First-principles data

Formula, Space group, Case, Functional, Result, measured
O2 Zr1, "P4/nmm, tetragonal", -, hybrid DFT (HSE06), calculated least direct gap 4.27 eV, "O2 Zr1 (monoclinic, P21/c): smallest direct gap 5.3 eV (electron energy loss spectroscopy)"
Fe1 Nb15 O11, "P4/mmm, tetragonal", "double counting: following, bands: pbesol, kelvin: 600", "PBEsol+DMFT at 600 K, paramagnetic", "paramagnet's gap by DMFT 0.0 eV; mass enhancement by DMFT 1.34; electronic heat capacity coefficient γ by DMFT, per formula unit 47.2 mJ/(mol K²); lasting local moment by DMFT 0.79 μB; instantaneous local moment by DMFT 1.87 μB", -
As1 Cu1 Fe1 I1, "P21/c, monoclinic", -, r2SCAN+rVV10, density 6.55 g/cm³; energy above competing phases 80 meV/atom; cohesive energy 3.51 eV/atom; states at Fermi level 0.07 per eV per atom, -
F8 Se1 Ti1, "P-1, triclinic", -, r2SCAN+rVV10, calculated least direct gap 5.09 eV, -
In1 O3 Ti1, "P-1, triclinic", -, r2SCAN+U, energy of formation -2.5 eV per atom, -
O7 Sn1 Ti1 W1, "P21, monoclinic", -, r2SCAN+rVV10, calculated least direct gap 1.89 eV, -
Cd1 Hg1 Mg2 Te4, "R3m, rhombohedral", -, "HSE06, with r2SCAN's spin-orbit correction", calculated band gap in the cell 1.05 eV, -
Co2 Rh1 Sb3, "P2/m, monoclinic", -, r2SCAN+rVV10, volume 19 Å³ per atom, -